Calculated properties

At the MACE-MPA-0 (machine-learned potential) level, orthorhombic tridymite (SiO2) (C2221) shows an atomic volume of 15.8 A^3/atom. In the lab, SiO2 (C2221) shows a volume of 15.08 Å³/atom (diffraction).
According to PBEsol, CoFe (Pm-3m) has an atomic volume of 10.9 A^3/atom. In the lab, it shows a volume of 11.66 Å³/atom (diffraction).
According to PET-MAD-S 1.6 (machine-learned potential), Si5Ge3 (P-43m) (at 1 GPa) has an atomic volume of 20.8 A^3/atom.
At the PET-OMAD-S (machine-learned potential) level, Al8C3Sn3 (C2/m) (at 5 GPa) shows an atomic volume of 16.4 A^3/atom.